Simulation summary

crystal; space group; system; measured; theory; remark; result
diamond cubic tin; -; -; volume 34.19 Å³/atom (diffraction); r2SCAN meta-GGA; -; cell volume per atom 35.4 Å³/atom
Fe6AgSn4; R-3m; -; -; PET-OMat-S (machine-learned potential); -; "VRH shear modulus G 18.61 GPa; Hill Young's modulus EH 52.05 GPa; C11 117.0 GPa; C12 62.48 GPa; C13 62.81 GPa; C33 169.3 GPa"
rhombohedral TiSiC2; R3m, No. 160; [0001] axis strained uniaxially by -0.8%; -; r²SCAN+D3(BJ)-ATM; -; "directionally averaged hole effective mass (harmonic mean) 1.344 m_0; E_strain 0.817 meV/atom; uniaxial stress (tension positive) -2.807 GPa"
tetragonal intermetallic FeNi6Al; P4/mmm, No. 123; -; -; GGA-PBE; -; magnetization M 0.68 μ_B/atom
tetragonal Sc3InYN5 (scandium indium yttrium nitride); I4mm, No. 107; -; -; mBJ; -; effective mass of electrons 0.38 m_0
NiWO4; P2/c; +2% uniaxial strain along [100]; unstrained NiWO4 (wolframite, P2/c): band gap 2.97 eV; B3LYP; not the ground state; calculated E_gap 3.54 eV
rhombohedral LiTaS3 (lithium tantalum sulfide); R3c, No. 161; -; -; vdW-DF-cx; -; calculated E_gap 0.77 eV
orthorhombic RbNiVF6 (rubidium nickel vanadium fluoride); Imma, No. 74; -; -; r2SCAN meta-GGA; -; highest spin moment of any atom 1.840 μB
trigonal Na2SO; P31m, No. 157; +2% biaxial (0001) strain at constant perpendicular cell length; -; GGA-PBE; -; "mean nearest-neighbour distance 2.062 angstrom; d_min(Na–first shell) 2.296 angstrom; maximum first-shell Na–neighbour separation r_max 2.515 angstrom"
orthorhombic NbOS; Cmmm, No. 65; -; -; WC; -; cell volume per atom 15.3 Å³/atom
rhombohedral PbSiAs2; R3m, No. 160; -; -; GGA-PBEsol; -; "volumetric mass density 6.011 g cm⁻³; mean nearest-neighbour distance 2.531 angstrom; length of lattice vector a 4.418 angstrom; cell parameter along the c axis 18.88 angstrom; average distance from the As site to its 4 nearest neighbors 2.657 angstrom"
cubic TiBiO3 (titanium bismuth oxide); Pm-3m, No. 221; -; -; r2SCAN meta-GGA; -; formation enthalpy -2.12 eV per atom
hexagonal intermetallic Fe7Co; P-6m2, No. 187; -; -; GGA-PBEsol; -; "electronic DOS in a window of about ±0.2 eV centered on the Fermi energy 1.292 states/eV per atom; spin polarization near EF 5.30 %; highest spin moment of any atom 0.683 μB"
Hg4Zn4S5Se3; Cm; +1% uniaxial strain along [100]; -; GGA-PBEsol; -; "length of lattice vector a 15.20 angstrom; cell length b 4.012 angstrom; cell parameter along the c axis 14.03 angstrom; volumetric mass density 6.466 g cm⁻³; mean nearest-neighbour distance 2.403 angstrom; d_min(Hg–first shell) 2.526 angstrom"
monoclinic Hf2ZrTi2N5 (hafnium zirconium titanium nitride); Cm, No. 8; -; -; GGA-PBE; -; cell volume per atom 11.0 Å³/atom
ThSbTe; P4/nmm; -; -; r²SCAN+SOC; -; electronic DOS in a window of about ±0.2 eV centered on the Fermi energy 0.413 states/eV per atom